Computed values

DFT (r2SCAN) run on SrCa(O2)2 in P4/mmm finished: density = 4.08 g/cm³, energy above competing phases = 77 meV/atom, cohesive energy = 4.59 eV/atom
r2SCAN+rVV10 run on monoammine lithium borohydride in P2_12_12_1 finished: magnetic moment = 0.00 μB per atom
DFT (r2SCAN) run on Mn3Fe4(100) surface in I4/mmm finished: surface energy = 1.95 J/m²
DFT (r2SCAN) run on Sc3NiAs2 in Pnma finished: bulk modulus = 104 GPa
hybrid DFT (HSE06) run on CoAlF5 in Immm finished: volume = 11.7 Å³ per atom
DFT (r2SCAN) run on CeNiBiH2 in P6_3/mmc (remark: the crystal is unstable) finished: energy to give off H2 = 0.43 eV per molecule
DFT (r2SCAN) run on Ba3Hf2O7 in I4/mmm finished: shear modulus = 75 GPa, Young's modulus = 189 GPa
r2SCAN's harmonic phonons run on lithium niobite (LiNbO2) finished: zero-point shift of the gap at a fixed lattice, with r2SCAN's phonons = -254 meV, shift of the gap at 300 K at a fixed lattice, with r2SCAN's phonons = -325 meV
DFT (r2SCAN) run on orthorhombic Mn2B in Fddd, (012) surface finished: surface energy = 2.63 J/m²
DFT (r2SCAN) run on LaPtCuGe2(103) surface in P4/nmm finished: surface energy = 1.16 J/m²
a learned potential, harmonic, on a structure that the potential relaxed and DFT didn't run on Cd2ZnSe3 in Cmc2_1 finished: lowest optical phonon at Γ (negative if imaginary) by a learned potential = 39 cm⁻¹, highest phonon at Γ without the LO shift by a learned potential = 219 cm⁻¹, lowest phonon among the waves that double the cell (negative if imaginary) by a learned potential = 32 cm⁻¹, most imaginary phonon (negative, or 0 if there is none) by a learned potential = 0 cm⁻¹, top of the phonon spectrum by a learned potential = 237 cm⁻¹, mean phonon frequency by a learned potential = 138 cm⁻¹
hybrid DFT (HSE06) run on VTe4 in P4/mcc finished: calculated least direct gap = 0.64 eV, calculated band gap with spin-orbit coupling = 0.26 eV
DFT (r2SCAN) run on MgGa2SiN4 in Pmn2_1 finished: density = 4.69 g/cm³, energy above competing phases = 6 meV/atom, cohesive energy = 4.91 eV/atom
PBEsol+DMFT at 600 K with a fixed double counting run on Sc4TiCo5 in P4/mmm finished: magnetic ions' share of the states at the poorer edge of the gap by DMFT, taken as 0 if there is no gap or a wide band sets it = 0.00 %
DFT (r2SCAN) run on Re2Be(101) surface in I4/mcm finished: work function = 4.74 eV
DFT (r2SCAN) run on rocksalt caesium fluoride, spin polarisation off finished: density = 4.64 g/cm³, cohesive energy = 3.63 eV/atom; vs measured: CsF (Fm-3m): density 4.65 g/cm³, cohesive energy 169 kcal/mol, or 3.66 eV per atom (six-coordinate structure)
DFT (r2SCAN) run on Ba2MgC6O6N6 in R-3 finished: density = 3.83 g/cm³, energy above competing phases = 2 meV/atom, cohesive energy = 5.95 eV/atom
hybrid DFT (HSE06) run on LiCdBO3 in P-1 finished: calculated band gap = 4.26 eV
DFT (r2SCAN) run on full-Heusler Fe2TiSi finished: magnetic moment = 0.00 μB per atom
DFT (r2SCAN) run on CaB2C6 in Fmm2 finished: share of the positive part of the expansion at 300 K that modes with a negative Grüneisen parameter cancel, by r2SCAN = 3 %
DFT (r2SCAN) run on Mn4Al11 in P-1, (111) surface finished: surface energy = 1.49 J/m²
r2SCAN+U fit to orders, Monte Carlo run on double perovskite Ba2NiMoO6 in Fm-3m, transition: Néel finished: Néel temperature by the fit to orders = 37 K; vs measured: Néel temperature 64.3 K (for Ni, of the Ni moments, by neutron diffraction, on a powder)
DFT (r2SCAN) run on Rb3AsS4 in I-43m, (110) surface finished: ionization energy = 3.79 eV
DFT (r2SCAN) run on aluminium selenide(110) surface in Cc (remark: may be polar) finished: surface energy = 0.52 J/m²
the RPA on formation and cohesion (on r2SCAN's orbitals) run on YPd2Al in Fm-3m finished: formation energy by the RPA = -0.88 eV per atom, cohesive energy by the RPA = 4.55 eV per atom
DFT (r2SCAN) run on PrPt3In2 in Pnma (remark: 4f levels left out) finished: calculated band gap = 0.00 eV
DFT (r2SCAN) run on Hf6Co8Be15 in R3m finished: shear modulus = 80 GPa, Young's modulus = 204 GPa
AFQMC on the volume (with the RPA's size correction) run on GaAlAsP in R3m finished: bulk modulus by AFQMC = 85.4 GPa, volume by AFQMC = 21.51 Å³ per atom, correction by AFQMC to the volume = -0.4 %
AFQMC on cohesion (against r2SCAN) run on chalcopyrite magnesium germanium diarsenide finished: correction by AFQMC to the cohesive energy = 0.03 eV per atom
MS2 run on Zr6Os7Ga16 in Fm-3m finished: volume = 16.1 Å³ per atom
r2SCAN+DMFT at 600 K with a fixed double counting run on W3Fe in P4/mmm finished: magnetic ions' share of the states at the poorer edge of the gap by DMFT, taken as 0 if there is no gap or a wide band sets it = 0.00 %
DFT (r2SCAN) run on Sc6Se5 in C2/m finished: shear modulus = 38 GPa, Young's modulus = 98 GPa